Simulation summary

We ran GW (G0W0@PBE) on c-boron arsenide and found that its theoretical VBM–CBM gap is 1.82 eV. Experiment gives it a band gap of 1.82 eV (cubic (zinc blende), single crystal, 300 K, UV-visible absorption).
We ran DFT (PBEsol) on GaAl2Li3O6 (space group C2/m) and found that its theoretical VBM–CBM gap is 5.17 eV.
We ran DFT-LDA on Au5CuNi2 (space group P2/m) and found that its theoretical VBM–CBM gap is 0.00 eV.
We ran HSE03 on hexagonal graphite (carbon) and found that its theoretical VBM–CBM gap is 0.00 eV. As measured, it has a band gap of 0.0 eV (graphite, 0 K).